Computed values

ordered Ta$_{0.5}$Nb$_{0.5}$Co$_{3}$ in P-6m2, under uniaxial strain of +1.2% in the [0001] direction / r2SCAN meta-GGA / calculated band gap: 0.00 eV
rock-salt LiCl in Fm-3m, at 12 GPa / GW (G0W0@LDA) / calculated band gap: 9.59 eV; vs measured: LiCl (Fm-3m) at ambient pressure: band gap 9.4 eV
B1 lead sulfide / DFT-LDA / calculated band gap: 0.34 eV; vs measured: band gap 0.41 eV (cubic, 298 K)
2H-WSSe in P6$_{3}$mc, shear strain of +1.8% between the [0001] and [11-20] directions / HSE06 hybrid DFT / calculated band gap: 1.29 eV; vs measured: WSSe (P3m1): optical gap 1.9 eV (film, 1 layer, 0 K, photoluminescence)
calcium fluoride (CaF$_{2}$) in Fm-3m, -1% biaxial strain parallel to (001) / HSE06@PBE / calculated band gap: 9.23 eV; vs measured: unstrained CaF2 (Fm-3m): optical gap 11.11 eV (single crystal, synchrotron normal-incidence reflectance)
MoCrSi$_{2}$ in P2$_{1}$ / WC / calculated band gap: 0.00 eV
Ru$_{3}$RhAl$_{4}$ in P4/mmm, ordered P4/mmm structure with 50% unlike-atom pairs / LDA (VWN) / calculated band gap: 0.00 eV
SiGe2C in P-4m2, +0.5% uniaxial strain along [100] / optB88-vdW / calculated band gap: 0.00 eV
TaMo$_{2}$Cu$_{2}$Al$_{6}$ in Cm, -0.8% biaxial strain parallel to (001) / DFT (PBE) / calculated band gap: 0.00 eV
Ag3Sb in P-6m2 / vdW-DF2 / calculated band gap: 0.00 eV; vs measured: Ag3Sb (phase not stated): band gap 0 eV (metallic, no gap)
B$_{2}$NP in Cmm2, at p = 6 GPa / PBE+D3(BJ) / calculated band gap: 0.00 eV
AlSr2VO6 in P4/mmm / LDA+U / calculated band gap: 0.00 eV
ordered K$_{0.5}$Li$_{0.5}$S in P3m1 / GW (G0W0@PBE) / calculated band gap: 3.12 eV
Hf$_{2}$Si$_{3}$C$_{5}$ in P3m1, +3% biaxial strain parallel to (11-20), zero out-of-plane strain / GLLB-SC / calculated band gap: 1.92 eV
Sn$_{2}$MgSe$_{3}$ in P4/nmm / rev-vdW-DF2 (remark: doubtful: the gap is so narrow that the bands may be crossed or inverted) / calculated band gap: 0.05 eV
BaPbZr$_{2}$O$_{6}$ in P4/mmm / DFT (PBEsol) / calculated band gap: 3.37 eV
Ti$_{2}$Ni$_{2}$GeSi in P2$_{1}$/m, -1% biaxial strain parallel to (010) / DFT-LDA / calculated band gap: 0.00 eV
Cd$_{2}$Sb$_{2}$Te$_{5}$ in P-3m1 / r2SCAN+D4 / calculated band gap: 0.00 eV
indium germanate (In$_{2}$Ge$_{2}$O$_{7}$) in Fd-3m, +1% biaxial strain parallel to (110) / DFT (PBE) / calculated band gap: 0.97 eV; vs measured: unstrained In2Ge2O7 (C2/m): band gap 4.43 eV
Ge6TeSe5 in Cm, +2.4% uniaxial strain along [001], other dimensions held / mBJ / calculated band gap: 0.31 eV
MnCoB8 in P2/m, +1.5% biaxial strain in the (001) plane / DFT (PBE) / calculated band gap: 0.00 eV
Ga$_{3}$PAsSb in Imm2 / DFT (PBEsol) / calculated band gap: 0.46 eV
AlCoPtNi in Pmmm, under uniaxial strain of +1% in the [001] direction / DFT-LDA / calculated band gap: 0.00 eV
W4S3Se5 in Cm, +3% uniaxial strain along [010] / PBE0@PBE / calculated band gap: 1.90 eV